manganese rhodium phosphide MnRhP in P4/nmm | r2SCAN | site magnetic moment (max.): 3.55 Bohr magnetons | μ_0M_s: 0.93 T | abs((N_↑ − N_↓)/(N_↑ + N_↓)) at EF: 27 % | energy of the lowest non-ferromagnetic order relative to the ferromagnetic state: 18.6 meV per magnetic atom; vs experiment: MnRhP (Fe2P type, P-62m): saturation moment per atom = 1 μB
Ca3Ti2Ir2O12 in P1 | r2SCAN+rVV10 | net magnetic moment μ: 0.21 μB/atom
RbNaCO3 in P6_3/mmc | r2SCAN | rigidity modulus: 15 GPa | E: 40 GPa
rubidium iron sulfide RbFe2S3 in Cmcm | r2SCAN | mean atomic volume: 24.2 Å^3/atom; vs experiment: volume = 23.52 Å³/atom (diffraction)
intermetallic ErMgSn in I4/mmm | PBE (remark: 4f moments left out) | net magnetic moment μ: 0.00 μB/atom
Li4Sr3Ge2N6 in C2/m | r2SCAN | formation energy from the elements: -0.69 eV atom⁻¹
iron fluoride Fe2F5 in P-1 | r2SCAN+U | mean atomic volume: 12.1 Å^3/atom
intermetallic Zr3Pt in I-42m | r2SCAN | ρ: 9.25 g/cc | cohesive energy: 6.32 eV atom⁻¹ | density of states at the Fermi level: 1.01 per eV per atom